Simulation summary

## Sr3V2Se7 (space group I4/mmm)
GAM results
total magnetic moment per atom: 0.19 μ_B/atom

## FeRhPt (space group P4/nmm)
r2SCAN results
total magnetic moment per atom: 1.22 μ_B/atom

## Rh4NiCu (space group P3m1), uniaxial strain ∥ [0001]: -2.4%
PBEsol results
total magnetic moment per atom: 0.23 μ_B/atom

## TiNbCu4Al2 (space group P4/mmm)
WC results
remark: doubtful
total magnetic moment per atom: 0.08 μ_B/atom

## CrVO4-type PVO4 (space group Cmcm), spins parallel
SCAN results
total magnetic moment per atom: 0.33 μ_B/atom

## inverse Heusler Fe2CoGe, (110) in-plane biaxial strain of +1%
r2SCAN results
total magnetic moment per atom: 1.50 μ_B/atom
observed: unstrained Fe2CoGe (F-43m): saturation moment per atom = 1.25 μB (polycrystal, 5 K, SQUID magnetometry at 5 T)

## La2Mn2CGa2 (space group C2/m)
r2SCAN results
total magnetic moment per atom: 0.66 μ_B/atom

## VCu7 (space group Fm-3m)
HSE06 results
total magnetic moment per atom: 0.38 μ_B/atom

## SmCoSi (space group P4/nmm), at 9 GPa
PBEsol+SOC results
total magnetic moment per atom: 1.93 μ_B/atom

## TiMn2S6 (space group C2/m)
r²SCAN-L results
total magnetic moment per atom: 0.65 μ_B/atom

## Cr2AuSe4 (space group Fd-3m)
r²SCAN+SOC results
total magnetic moment per atom: 0.77 μ_B/atom

## WCrNi6 (space group Pmm2), +2% strain along [010], no Poisson relaxation
vdW-DF2 results
total magnetic moment per atom: 0.00 μ_B/atom

## Zr3Ru2Fe (space group P4/mmm), at 12 GPa
SCAN+rVV10 results
total magnetic moment per atom: 0.07 μ_B/atom

## InNi4 (space group Immm), spins alternating (010) planes
PBEsol results
total magnetic moment per atom: 0.00 μ_B/atom

## C10H2CuF12O4 (space group P-1)
DD-r²SCANH results
total magnetic moment per atom: 0.03 μ_B/atom

## Y2Co6Al3B (space group P-6m2), in the Y2Ir6Al3B lattice
LDA results
total magnetic moment per atom: 0.00 μ_B/atom

## W2RuCo3 (space group R-3m), in the Nb2RuCo3 lattice
TM results
total magnetic moment per atom: 0.72 μ_B/atom

## FePd2Ni (space group P2/m), P = 8 GPa
vdW-DF-C09 results
total magnetic moment per atom: 1.07 μ_B/atom

## Mg4Co (space group Ibam)
HSE06 results
total magnetic moment per atom: 0.28 μ_B/atom

## MnPt4Cu3 (space group Pmmm)
BEEF-vdW results
total magnetic moment per atom: 0.53 μ_B/atom

## CrNi (space group Pm-3m)
LDA results
total magnetic moment per atom: 0.00 μ_B/atom

## Co4Ni4N (space group I4/mmm)
HSE06 results
total magnetic moment per atom: 1.19 μ_B/atom

## Mg4CuO5 (space group I4/m)
HSE06 results
total magnetic moment per atom: 0.10 μ_B/atom

## VAlO3 (space group P63/mmc), ++−− spin pattern
r2SCAN results
total magnetic moment per atom: 0.00 μ_B/atom